When As substituting for O (3-fold site) in HfNb3O6 (space group R-3) (1 in 24) is calculated with r2SCAN, the M_tot per cell is 1 Bohr magnetons and the largest local spin magnetic moment μ_spin is 0.212 Bohr magnetons.
We ran PBEsol on MgZr₂In (space group I4/mmm, tetragonal) and found that its K0 is 88 GPa.
When Sr substituting for Ru in FeSi-type ruthenium monosilicide (sublattice concentration 1/16) is calculated with HSE06, the computed max. energy gap near EF is 0.455 eV and the computed energy gap between occupied and unoccupied states is 0.455 eV. Measurements on undoped RuSi (P213) find a band gap of 0.31 eV (activated resistivity).
When V₂Ru₃Ge₂(112̄0) surface (space group R3m, rhombohedral) (thickness t = 4.1 Å) is calculated with HSE06, the computed band gap is 0.00 eV.
When Cs₂Ba₂AsSb (space group P4mm, tetragonal) is calculated with RS-DDH, the computed band gap is 1.57 eV.
When a neutral Be-on-Zn antisite defect (site 1 of 4) in Be₂Zn₄SSe₅ (space group P3m1, trigonal) (48-atom supercell, referenced to the pure elements) is calculated with PET-MAD-S 1.6 (machine-learned potential), the ΔEf is -0.18 eV.
We ran PET-OMAD-S (machine-learned potential) on the (110) surface of BaGeP2 (space group I-42d) (10.2 Å film) and found that its specific surface energy is 0.51 J/m2.
We ran r2SCAN on a neutral missing O atom (next to 2 Ti) in Ba₂TiNbO₆ (space group P4/mmm, tetragonal) (30-atom supercell, referenced to the pure elements) and found that its ΔEf is 6.54 eV.
We ran HSE06 on trimagnesium dibismuthide (Mg₃Bi₂) (space group R3̄c, rhombohedral) (remark: doubtful: the gap is so narrow that the bands may be crossed or inverted) and found that its computed smallest valence-to-conduction band gap at the same k-point is 0.109 eV.
We ran HSE06 on Ba₂RhNi₂(112̄0) surface (space group R3̄m, rhombohedral) (thickness t = 6.3 Å) and found that its computed band gap is 0.00 eV.
When a neutral Si interstitial in Sn₆Ge₇Si₃ (space group Pm, monoclinic) (32-atom supercell, referenced to the pure elements) is calculated with PBEsol, the ΔEf is 1.32 eV.
When Bi substituting for P in Rh₃P₂ (space group C222, orthorhombic) (sublattice concentration 1/12) is calculated with HSE06, the ΔE_sub is 1.76 eV.
When the (010) surface of Au6CuAl2 (space group Fmmm) (11.2 Å film) is calculated with r2SCAN+D3(BJ)-ATM, the average DOS within approximately ±0.2 eV of the Fermi level is 0.277 states/eV per atom.
When Pt₉Ag₂Au₄ (space group P1̄, triclinic) is calculated with EAM (force field), the shear sound speed (polycrystalline) is 1.480 km s⁻¹ and the θD from elastic constants is 199.6 K.
We ran HSE06 on TiPdIn (space group P6̄2m, hexagonal) and found that its K0 is 135 GPa.
When Ta₁₀W(100) surface (space group C2/m, monoclinic) (thickness t = 17.5 Å) is calculated with HSE12s, the average DOS within approximately ±0.2 eV of the Fermi level is 0.899 states/eV per atom.
When Ba₂DySbS₆ (space group Fm3̄m, cubic) is calculated with PBEsol, the volume is 25.6 Å³ per atom.
We ran LDA on IrRhP₄ (space group Pc, monoclinic) and found that its volume is 14.8 Å³ per atom.
We ran HSE06 on the (110) surface of TaW (space group Fd-3m) (6.8 Å film) and found that its computed band gap is 0.00 eV.
We ran HSE06 on Si substituting for P (site 2 of 2) in GaAl₆P₄As₃ (space group Imm2, orthorhombic) (sublattice concentration 1/8) (remark: doubtful: it includes the strain energy of another functional's geometry) and found that its ΔE_sub is 2.95 eV.
When RuRhTe₄ (space group P2₁/c, monoclinic) is calculated with MACE-MPA-0 (machine-learned potential) (remark: without LO-TO splitting), the highest-frequency Γ mode without LO–TO splitting is 218 cm^-1.
We ran HSE06 on Hf₄VN₄(100) surface (space group I4/m, tetragonal) (thickness t = 10.3 Å) and found that its average DOS within approximately ±0.2 eV of the Fermi level is 0.288 states/eV per atom.
We ran TM on Cr substituting for Fe in Fe2AlGe (space group Fm-3m) (1 in 16) (remark: doubtful: it includes the strain energy of another functional's geometry) and found that its ΔE_sub is 0.58 eV.
When the (010) surface of MgCd3SSe3 (space group Cm) (10.6 Å film) is calculated with r2SCAN, the EA is 3.98 eV.